First-principles data

Formula & Space group & Method & Volume per atom [Å³ per atom] & expt. \\
\hline
hafnium digermanide (HfGe$_{2}$) & Immm & r2SCAN meta-GGA & 18.1 & HfGe2 (Cmcm): volume 18.03 Å³/atom (diffraction) \\